Simulation summary

DFT-PBEsol gives neutral antisite Mg on the Cd sublattice in ordered Mg0.5Cd0.5Ag (space group Fm-3m) (32-atom simulation cell, with respect to the elemental phases) an E_f of -0.3 eV. HSE06@PBE gives SiGeN2O(100) (space group P2_1) (t_film = 4.8 Å) a calculated minimum direct band gap of 4.482 eV. r2SCAN+D3(BJ) gives a two-dimensional structure of 2H-plumbous iodide (2-layer stack) a valence band maximum below the vacuum level of 6.6 eV. DFT-PBE predicts that AuInSeTe (space group R3m) has a DOS within ~0.4 eV of EF of 0.259 states/eV per atom. hybrid DFT (HSE06) gives CdHg3Te4 (space group P-43m) (remark: doubtful: it includes the strain energy of another functional's geometry) a mixing enthalpy with respect to F-43m HgTe and F-43m CdTe of 9.312 meV per atom. rev-vdW-DF2 predicts that a neutral vacant C site in HfZr2CN2 (space group P-3m1) (24-atom simulation cell, with respect to the elemental phases) (remark: doubtful: it includes the strain energy of another functional's geometry) has an E_f of 1.9 eV. DFT-PBE predicts that the (0001) surface plane of gadolinium trichloride (GdCl3) (space group P6_3/m) (t_film = 8.1 Å) has a mean nearest-neighbor separation of 2.713 Å, a slab thickness d between the centres of the outermost atoms of 6.679 Å and a shortest interatomic distance of 2.686 Å. DFT-PBE predicts that Si-site P (site 7 of 7) in ordered Ge0.125Si0.875C (space group P3m1) (P doping level: 4.76%) has a lattice parameter a of 3.118 Å, a c-axis lattice parameter of 20.38 Å, a mean dopant-site bond length (CN = 4) of 1.840 Å and a relative change in volume per atom of -0.367 %. DFT-PBE gives SnSi2(11-20) (space group P3m1) (4.1 Å slab, dangling bonds saturated with H) a valence band maximum below the vacuum level of 5.0 eV. HSE06@PBE predicts that a two-dimensional structure of orthorhombic stannous selenide (space group Pnma) (3-layer stack) has a calculated energy band gap of 1.2 eV. Experimentally, SnSe (alpha phase, Pnma) has a band gap of 1.4 eV (few layers, film, 6 layers, 4.2 K, scanning tunneling spectroscopy). HSE06@PBE predicts that a sheet of Ga2TeSe (space group R3m) (2 layers) has a calculated minimum direct band gap of 1.563 eV. Measurements on GaTe0.5Se0.5 (alloy, monoclinic, C2/m) find a band gap of 1.8 eV (nanostructure, photoluminescence). DFT-PBEsol predicts that Rh2Al5 (space group P6_3/mmc) has a lattice parameter a of 7.878 Å and a c-axis lattice parameter of 7.830 Å. Experiment gives Rh2Al5 (P63/mmc) a = 7.893, c = 7.854 Å (D8_11). DFT (LDA) gives the (010) surface plane of titanium monosilicide (TiSi) (space group Cmmm) (t_film = 12.4 Å) (remark: doubtful: it includes the strain energy of another functional's geometry) a γ_surf of 1.5 J m⁻². DFT-PBEsol predicts that a neutral vacant Nb site (next to 3 C and 3 N) in Ta2Nb3CN4 (space group Cm) (30-atom host supercell) has a mean radial displacement of the defect's first coordination shell (positive outward) of 0.132 Å and a maximum host-atom displacement of 0.144 Å. EAM (force field) gives CoPdNi(11-20) (space group P3m1) (t_film = 5.2 Å) a γ_surf of 1.9 J m⁻². MACE-MPA-0 (machine-learned potential) gives a neutral Cu vacancy (next to 9 Cu and 3 Pt) in PtCu4 (space group R-3m) (35-atom cell, Cu-rich) an E_f of 1.0 eV.